DFT results

scheelite-type yttrium orthovanadate | WC | computed smallest direct gap: 2.874 eV; vs lab value: YVO4 (zircon, I41/amd): band gap 3.8 eV (single crystal, optical absorption and reflectance)
La2GeCl2 in R-3m | r2SCAN+D3(BJ) | computed smallest direct gap: 0.707 eV
InN (indium nitride) in P42/mnm, tetragonal, biaxially strained by -1.5% in the (001) plane | HSE06 hybrid DFT | computed smallest direct gap: 0.876 eV | E_strained − E_unstrained: 4.427 meV atom⁻¹ | average in-plane stress (σ_xx + σ_yy)/2 (tensile > 0): -2.750 GPa; vs lab value: unstrained InN (P63mc): band gap 0.7 eV (300 K, direct)
KSiO2H in Cmcm, orthorhombic | DSH | computed smallest direct gap: 9.592 eV
C9H5F3MoO3 in P1, triclinic | rVV10 | computed smallest direct gap: 2.808 eV
LiCd2GaS4 in I-4, +4.5% biaxial strain in the (001) plane, other dimensions held | HSEsol | computed smallest direct gap: 2.487 eV
chalcopyrite magnesium silicon phosphide, -4.5% uniaxial strain parallel to [110] | GW (G₀W₀@r2SCAN) | computed smallest direct gap: 2.308 eV; vs lab value: unstrained MgSiP2 (chalcopyrite, I-42d): band gap 2.03 eV
HCdOF in Pmn21, orthorhombic | SCAN0 | computed smallest direct gap: 4.713 eV